First-principles data

Formula	Symmetry	System	Theory	Remark	Result	experiment
HfTi3C2As2	P3m1, #156	-	PBEsol	-	elastic constant C33 311.8 GPa; elastic constant C44 156.5 GPa; Poisson's ratio (Voigt–Reuss–Hill average) 0.298; longitudinal sound velocity v_l (polycrystalline) 6.197 km s⁻¹; transverse wave speed c_T in a polycrystalline solid 3.322 km s⁻¹; Debye temperature Θ_D from the average sound velocity 463.3 K	-
YAl3O6	R-3, #148	-	MACE-MPA-0 (machine-learned potential)	-	VRH shear modulus G 99.85 GPa; E_VRH 251.5 GPa; elastic constant C11 384.1 GPa; elastic constant C12 127.2 GPa; elastic constant C13 66.42 GPa; elastic constant C33 304.2 GPa	-
Pt5Au	Cmmm, #65	-	BLYP	-	volume per atom 17.1 A^3/atom	-
defect chalcopyrite CdAl2S4	I-4	-	HSE06	-	theoretical lowest direct band-gap energy E_dir 3.999 eV	band gap 4.2 eV (tetragonal, approximate)
Y2ScInN4	Pmm2	-	MACE-MPA-0+D3(BJ) (machine-learned potential)	without LO-TO splitting	maximum zone-center phonon frequency (no LO-TO splitting) 557 cm^-1	-
Mo3Co	Pm-3n, #223	on the lattice of Mo3Al	HSE06	doubtful; without LO-TO splitting	maximum zone-center phonon frequency (no LO-TO splitting) 246 cm^-1	-
Ga2AlP2As	I-4m2, #119	-	SCAN	-	volume per atom 21.2 A^3/atom	-
In3Ga5P2As6	R3m	+1.6% biaxial strain in the (0001) plane, other dimensions held	MACE-MPA-0+D3(BJ) (machine-learned potential)	-	energy relative to the unstrained structure 5.769 meV atom⁻¹; direction-averaged in-plane stress σ_ip (positive for tension) 2.277 GPa	-
Zr2SSe2Te	P3m1, #156	-	rVV10	-	wavenumber of the lowest-lying optical phonon at the Brillouin zone centre (negative if imaginary) 20.11 cm^-1	-
cubic cadmium selenide	F-43m, #216	-	PBEsol	-	mean phonon thermal conductivity κ_ph at a temperature of 300 K 9.005 W m-1 K-1; isotopically pure lattice thermal conductivity κ_pure at 300 K, averaged over x, y and z 9.329 W m-1 K-1	CdSe (P63mc): thermal conductivity 9 W/(m K) (295 K)
GeSi11C2	R3m	-0.8% uniaxial strain along [0001]	SevenNet-0 (machine-learned potential)	-	wavenumber of the lowest-lying optical phonon at the Brillouin zone centre (negative if imaginary) 52.58 cm^-1	-
In2Ga2S3Se	R3m, #160	+1% biaxial strain in the (0001) plane	r²SCAN+D3(BJ)	-	energy relative to the unstrained structure 1.691 meV atom⁻¹; direction-averaged in-plane stress σ_ip (positive for tension) 1.077 GPa	-
CsKPdH2	I4mm	-	r²SCAN	-	average electron effective mass 0.41 m0	-
B2Ga2Al3Sb7	R3m, #160	-	r²SCAN+D3(BJ)	-	theoretical energy gap 0.00 eV	-
CoNi2Ga3	P4/mmm, #123	at 4 GPa	r²SCAN	-	theoretical energy gap 0.00 eV	-
CdO	P42/mnm	-	PBEsol	-	elastic constant C44 13.76 GPa; Poisson's ratio (Voigt–Reuss–Hill average) 0.430	-